We ran r²SCAN on CuPaCl6 (space group P-31m) (no spin) and found that its atomic volume is 29 A^3/atom.
When L12 ScPd<sub>3</sub> (space group Pm-3m) is calculated with r²SCAN, the atomic volume is 16 A^3/atom. When it is measured, the volume is 15.63 Å³/atom (diffraction).
When tetragonal MgRh<sub>2</sub>Si<sub>2</sub> (space group I4/mmm) is calculated with r²SCAN, the atomic volume is 16 A^3/atom.
When tetragonal Hf<sub>2</sub>OsSi<sub>2</sub> (space group P4/mbm) is calculated with r²SCAN, the atomic volume is 16 A^3/atom.
When orthorhombic GaGeO(BO<sub>3</sub>) (space group Pnma) is calculated with r²SCAN, the atomic volume is 12 A^3/atom.
When orthorhombic Ti<sub>4</sub>NiH<sub>5</sub> (space group Imm2) is calculated with GGA-PBEsol, the atomic volume is 9 A^3/atom.
We ran r²SCAN+rVV10 on trigonal BiTeI (bismuth tellurium iodide) (space group P-3m1) and found that its atomic volume is 38 A^3/atom.
When orthorhombic AcGaO<sub>3</sub> (space group Imma) is calculated with HSE, the atomic volume is 12 A^3/atom.
We ran r²SCAN+D4 on orthorhombic Cu<sub>2</sub>SO<sub>4</sub> (dicopper sulfate) (space group Fddd) and found that its atomic volume is 12 A^3/atom.
When cubic Li<sub>2</sub>MgGa (space group F-43m) is calculated with r²SCAN, the atomic volume is 17 A^3/atom.
When Be2Os(CN)6 (space group Immm) is calculated with r²SCAN+rVV10, the atomic volume is 19 A^3/atom.
When LaBe2Al (space group R-3m) is calculated with r²SCAN, the atomic volume is 18 A^3/atom.
When LiMgPt2Sb2 (space group I-42d) is calculated with r²SCAN, the atomic volume is 20 A^3/atom.
We ran rev-vdW-DF2 on trigonal KNa<sub>2</sub>H<sub>3</sub> (space group P-3m1) and found that its atomic volume is 16 A^3/atom.
We ran r²SCAN on trigonal Tl<sub>2</sub>CdAs<sub>2</sub>Te<sub>5</sub> (space group P3m1) and found that its atomic volume is 32 A^3/atom.
We ran rev-vdW-DF2 on rhombohedral AlGePo (space group R-3m) and found that its atomic volume is 30 A^3/atom.
We ran r²SCAN on monoclinic Pb<sub>2</sub>BrF<sub>3</sub> (space group C2/m) and found that its atomic volume is 21 A^3/atom.
When rhombohedral La<sub>3</sub>Ru<sub>2</sub>CuI (space group R3m) is calculated with r²SCAN, the atomic volume is 27 A^3/atom.
We ran r²SCAN+rVV10 on tetragonal BaPb<sub>2</sub>F<sub>6</sub> (space group I4/mmm) and found that its atomic volume is 18 A^3/atom.
We ran r²SCAN on BaGaSbO (space group P63mc) and found that its atomic volume is 26 A^3/atom.
We ran r²SCAN+rVV10 on tetragonal BaPt<sub>2</sub>In<sub>2</sub> (space group I4/mmm) and found that its atomic volume is 24 A^3/atom.
We ran r²SCAN on monoclinic IrSbS (space group P2<sub>1</sub>/c) and found that its atomic volume is 19 A^3/atom. Experiment gives IrSbS (Pca21) a volume of 18.23 Å³/atom (diffraction).
When Ca2ScSbO6 (space group R3) is calculated with HSE, the atomic volume is 12 A^3/atom.
When hexagonal CaScNi<sub>2</sub>As<sub>2</sub> (space group P6<sub>3</sub>/mmc) is calculated with r²SCAN, the atomic volume is 17 A^3/atom.